First-principles data

We ran MACE-MPA-0 (machine-learned potential) on Ba2 Ca1 O3 S3 Zn3 (R3, No. 146) (-3% biaxial strain in the (0001) plane) and found that its volume is 19.8 Å³/atom.
We ran r2SCAN0 on silicon (Si) (Ia3̄, No. 206) (at 4 GPa) and found that its volume is 17.4 Å³/atom. In the lab, Si (Ia-3) at ambient pressure shows a volume of 18.26 Å³/atom (diffraction).
When Ge2 Si1 Ti3 Zr3 (P6̄2m, No. 189) is calculated with r2SCAN+SOC, the volume is 17.9 Å³/atom.
When ordered Si₀.₅Ge₂.₅N₄ (Cc, No. 9) is calculated with r²SCAN, the volume is 12.0 Å³/atom.
We ran r2SCAN+D3(BJ) on As1 B3 In2 P4 (R3m, No. 160) and found that its volume is 16.9 Å³/atom.
We ran HSE on yttrium scandium aluminum nitride (YSc₂AlN₄) (R3̄m, No. 166) (+1.6% biaxial strain in the (10-10) plane) and found that its volume is 11.6 Å³/atom.
We ran rVV10 on ZrTe2 (R-3m) and found that its volume is 32.4 Å³/atom.
When LiAgB2O4 (I-4) is calculated with r²SCAN, the volume is 8.5 Å³/atom.
We ran vdW-DF-C09 on barium magnesium germanide (BaMg₄Ge₃) (P4/mmm, No. 123) and found that its volume is 23.3 Å³/atom.
We ran PET-OMat-S (machine-learned potential) on the Au-Rh-Cu-Zn compound AuRhCuZn (F4̄3m, No. 216) and found that its volume is 14.3 Å³/atom.
When rock-salt niobium carbide (Fm3̄m, No. 225) (+2% biaxial strain in the (110) plane) is calculated with HSE, the volume is 11.3 Å³/atom. Experimentally, unstrained NbC (Fm-3m) has a volume of 11.16 Å³/atom (diffraction).
We ran r²SCAN on H1 I1 O1 Sr1 (P6₃mc, No. 186) (-2% biaxial strain in the (0001) plane) and found that its volume is 22.1 Å³/atom.
When silver zinc aluminum selenide (AgZnAlSe₃) (P1, No. 1) is calculated with HSE12s, the volume is 24.2 Å³/atom.
When YInI4 (C2/m) is calculated with vdW-DF3-opt1, the volume is 41.3 Å³/atom.
When ordered Sc₀.₅In₀.₅N (R3m, No. 160) (-0.5% biaxial strain in the (0001) plane) is calculated with LDA, the volume is 14.5 Å³/atom.
When L10 MnPd (P4/mmm) (-2.25% uniaxial strain along [110]) is calculated with GGA-PBEsol, the volume is 14.1 Å³/atom. Measurements on unstrained MnPd (P4/mmm) find a volume of 14.84 Å³/atom (diffraction).
We ran BEEF-vdW on ordered WSi₀.₇₅Ge₁.₂₅ (Imm2, No. 44) and found that its volume is 14.8 Å³/atom.
We ran r2SCAN+D3(BJ) on PI3 (P-1) and found that its volume is 43.8 Å³/atom.
When As1 La1 Sb1 (P6̄m2, No. 187) is calculated with AM05, the volume is 26.6 Å³/atom.
When chalcopyrite silver aluminum telluride (-1.6% uniaxial strain along [110]) is calculated with r²SCAN, the volume is 30.6 Å³/atom. When unstrained AgAlTe2 (I-42d) is measured, the volume is 29.31 Å³/atom (diffraction).
When MnP-type IrSi (Pnma) is calculated with GGA-PBEsol, the volume is 14.0 Å³/atom. Experimentally, IrSi (Pnma) has a volume of 13.99 Å³/atom (diffraction).
When the Rb-Mg-Bi compound RbMgBi (P4/nmm, No. 129) is calculated with BLYP, the volume is 39.1 Å³/atom.
When strontium tin telluride (SrSn₂Te₃) (P3̄m1, No. 164) is calculated with GGA-PBEsol, the volume is 33.1 Å³/atom.
When C6 Si5 Sn1 (P3m1, No. 156) is calculated with r²SCAN, the volume is 11.2 Å³/atom.
When lead iridium rhodium nitride (Pb₂IrRhN₂) (Pmmm, No. 47) is calculated with LDA, the volume is 17.9 Å³/atom.
We ran rVV10 on β-gold monoselenide (+1.5% uniaxial strain along [001]) and found that its volume is 24.3 Å³/atom. Experiment gives unstrained AuSe (C2/m) a volume of 23.02 Å³/atom (diffraction).
We ran PET-OMat-S (machine-learned potential) on Ge1 N2 O1 Si1 (P1, No. 1) (+0.75% biaxial strain in the (001) plane) and found that its volume is 12.7 Å³/atom.
When As2 O7 Sc2 Sr1 (R32, No. 155) is calculated with GGA-PBEsol, the volume is 17.7 Å³/atom.
When Ca3GeN3 (R-3) is calculated with r2SCAN+SOC, the volume is 16.1 Å³/atom.
We ran r²SCAN on rutile tin dioxide (P4₂/mnm, No. 136) (-3% biaxial strain in the (110) plane) and found that its volume is 11.6 Å³/atom. In the lab, unstrained SnO2 (P42/mnm) shows a volume of 11.91 Å³/atom (diffraction).
We ran rev-vdW-DF2 on Br2 Pt1 Te1 (P2₁/m, No. 11) and found that its volume is 29.2 Å³/atom.
We ran GGA-PBEsol on MnP-type tungsten phosphide (Pnma, No. 62) and found that its volume is 14.3 Å³/atom. In experiments on WP (Pnma), the volume is 14.39 Å³/atom (diffraction).